1. Zr3TiTa16N24 (space group C2/m): DFT-r2SCAN V/N 11.2 A^3/atom
2. CaSb2S4 (space group Pnma): r2SCAN+rVV10 calculated density 3.90 g/cc, ΔE vs. competing phases 37 meV/atom, E_coh 3.77 eV/atom
3. CoB (space group Pnma): r2SCAN, at 300 K with vibrations V(300 K) from r2SCAN with phonon contributions 7.64 A^3/atom; vs measured: volume = 7.86 Å³/atom (diffraction)
4. LiAlSi2N4 (space group Pc): DFT-r2SCAN B0 191 GPa
5. LuSe2 (space group Immm): DFT-r2SCAN spectral width of the transparent region above the lowest plasmon frequency 0.00 eV, energy width of the hyperbolic regime 2.19 eV, chroma C* 19, color coordinate L* 71, CIELAB red–green component -5, CIELAB b* 19
6. Sc7O2N5 (space group C2/m), wavelength: 633, thickness: 10: DFT-PBEsol polarization contrast in reflectance at 633 nm 4 points, volume-normalized absorption cross-section of a small spherical particle in water, averaged over λ = 400–700 nm 5.7 μm² per μm³, volume-normalized absorption cross-section of a small spherical particle in water, averaged over λ = 700–1350 nm 35.2 μm² per μm³, imaginary part of the interband dielectric function averaged over 800–2500 nm 2.3
7. MgPt3O6 (space group Cmmm): DFT-r2SCAN r2SCAN full-QHA average linear CTE at 300 K 6.0 ppm/°C, absolute ratio of negative- to positive-Grüneisen mode contributions to thermal expansion at 300 K, calculated with r²SCAN 0.00 %, ratio of lattice thermal conductivity to coefficient of linear thermal expansion at 300 K (r2SCAN) 5.29 MW/m
8. L12 Ni3Pt (space group Pm-3m), (211) surface: DFT-r2SCAN surface energy σ 2.23 J/m^2
9. Sc3Al17N17 (space group P3m1): DFT-r2SCAN V/N 11.4 A^3/atom
10. In6Te11Se4 (space group Cm): r2SCAN+rVV10 B0 23 GPa
11. GaGeO2N (space group C2/m): DFT-r2SCAN B0 199 GPa
12. Be3SiAs2Te2 (space group P-4m2): r2SCAN+rVV10 V/N 20.5 A^3/atom